## ZrSn$_{3}$SSe$_{7}$ (Cm)
r²SCAN+SOC results
remark: doubtful: it includes the strain energy of another functional's geometry
E$_{f}$: -0.70 eV atom⁻¹

## NpSb (P4/mmm)
mBEEF results
magnetization M: 2.32 μB/atom

## C$_{14}$H$_{8}$N$_{2}$ (P2$_{1}$), at 3 GPa
r²SCAN+D3(BJ) results
a: 3.473 Å
mean nearest-neighbour distance: 1.144 Å
shortest H–neighbor distance in the first coordination shell: 1.074 Å
maximum first-shell bond length around hydrogen: 1.080 Å
observed: C14H8N2 (P21): a = 3.78, b = 11.368, c = 12.089 Å (single crystal, 173 K, single-crystal diffraction, on the paper's own axes)

## CuRu$_{9}$Fe$_{2}$ (P4/mmm), under biaxial strain of +1.5% in the (001) plane
DFT-r2SCAN results
remark: doubtful
theoretical band gap E$_{g}$: 0.00 eV

## AgY$_{5}$Se$_{8}$ (I-4)
vdW-DF2 results
theoretical band gap E$_{g}$: 1.68 eV

## ordered GaTe$_{0.25}$Se$_{0.75}$ (P6$_{3}$mc), +1.5% [1-100] uniaxial strain, lateral dimensions fixed
rev-vdW-DF2 results
remark: doubtful: the gap is so narrow that the bands may be inverted
electron effective mass m*: 0.06 m₀

## tetragonal WO$_{3}$ (P4/ncc), +0.75% uniaxial strain parallel to [001]
DFT-PBEsol results
remark: doubtful
directional harmonic mean hole mass ⟨1/m$_{h}$*⟩⁻¹: 1.774 m₀

## NbCrSe5 (P21/m)
r²SCAN+rVV10 results
cell volume per atom: 21.7 Å^3/atom

## Sn$_{3}$NbS$_{7}$Se (R3m)
DFT-r2SCAN results
cell volume per atom: 23.9 Å^3/atom

## CO$_{2}$ (P4$_{2}$/mnm), at 6 GPa
DFT-HSE06 results
remark: doubtful: it includes the strain energy of another functional's geometry
enthalpy relative to the Cmce phase: -0.440 meV atom⁻¹

## NiVGe (P-62m)
SevenNet-l3i5 (machine-learned potential) results
cell volume per atom: 13.1 Å^3/atom

## C$_{22}$H$_{12}$S$_{4}$ (P-1)
PBEsol+D3(BJ) results
remark: doubtful
directional harmonic mean hole mass ⟨1/m$_{h}$*⟩⁻¹: 4.000 m₀

## ordered Mg$_{0.5}$Zn$_{0.5}$S$_{0.5}$Se$_{0.5}$ (P2/m), at 6 GPa
DFT-r2SCAN results
a: 6.314 Å
lattice parameter b: 3.640 Å
c lattice constant: 6.320 Å
mass density: 4.870 g/cm³
mean nearest-neighbour distance: 2.553 Å
shortest Se–neighbor distance in the first coordination shell: 2.603 Å

## AuPb$_{2}$O$_{2}$I (R-3m)
DFT-PBEsol results
min. optical phonon freq. at Γ (imag. as negative): 27.53 1/cm
average electronic part of the relative permittivity: 7.607
zero-frequency electronic refractive index (directional average): 2.758

## V2Pt3S5Se5 (P3m1)
r²SCAN+D3(BJ) results
cell volume per atom: 19.7 Å^3/atom

## ordered PtSi$_{0.25}$Ge$_{0.75}$ (Pmm2), cell parameters taken from Sn$_{4}$SiGe$_{3}$
DFT-PBEsol results
near-Fermi-level density of states (DOS, window half-width ≈ 0.2 eV): 0.925 states/eV per atom